Ca3MgSe4 in Pm-3m | r2SCAN+rVV10 | shear modulus: 38 GPa | E: 94 GPa
Zn2GaSbN4 in I-4 | r²SCAN | calculated band gap: 0.93 eV
Ga1 O4 Sc3 in P2$_{1}$/m, No. 11 | r²SCAN | mass density: 3.90 g/cm^3 | ΔE vs. competing phases: 271 meV/atom | cohesive energy E$_{c}$: 6.31 eV per atom | DOS(E$_{F}$): 0.24 per eV per atom
Al2VO4 in P4122 | r²SCAN | mass density: 4.21 g/cm^3 | ΔE vs. competing phases: 36 meV/atom | cohesive energy E$_{c}$: 6.31 eV per atom
B1 C1 N1 in Imm2, No. 44 | r²SCAN | shear modulus: 442 GPa | E: 971 GPa
In3 Ni2 Sc4 Si1 in Pmm2, No. 25 | r²SCAN | enthalpy of formation: -0.58 eV per atom
Ge2 O6 Ta1 in P2$_{1}$/c, No. 14 | r²SCAN | average volume per atom: 10.9 A^3/atom
Ag1 F3 Ge1 in Pa-3, No. 205 | r²SCAN | mass density: 4.31 g/cm^3 | ΔE vs. competing phases: 73 meV/atom | cohesive energy E$_{c}$: 3.75 eV per atom
La3NiAlSe7 in P63, double counting: fixed, bands: pbesol, kelvin: 600 | PBEsol+DMFT at 600 K with a fixed double counting, paramagnetic | PM-state E$_{gap}$ (DMFT): 0.0 eV | largest dynamically screened local magnetic moment along a single axis in the paramagnetic phase (DMFT): 1.04 μB | largest DMFT instantaneous on-site magnetic moment (z component): 1.27 μB
Al3 Ga1 O6 in P-1, No. 2 | G0W0@r2SCAN | smallest direct quasiparticle gap from G0W0 on top of r2SCAN: 7.26 eV | G₀W₀/r²SCAN gap difference E$_{g}$(direct) − E$_{g}$(fundamental): 0.19 eV; vs measured: Al3 Ga1 O6 (alloy, R-3c): band gap = 7.88 eV (film, XPS energy-loss onset)
SrCoN in Cmcm | r²SCAN | largest site-resolved magnetic moment: 1.42 μB | magnetization: 0.00 T
Li2 O6 Ru1 Ta1 in Pc, No. 7, bands: r2scan, kelvin: 600 | r2SCAN+DMFT on the frontier bands at 600 K, paramagnetic | paramagnetic-state persistent on-site moment (one Cartesian component) from dynamical mean-field theory on the frontier bands: 2.9 μB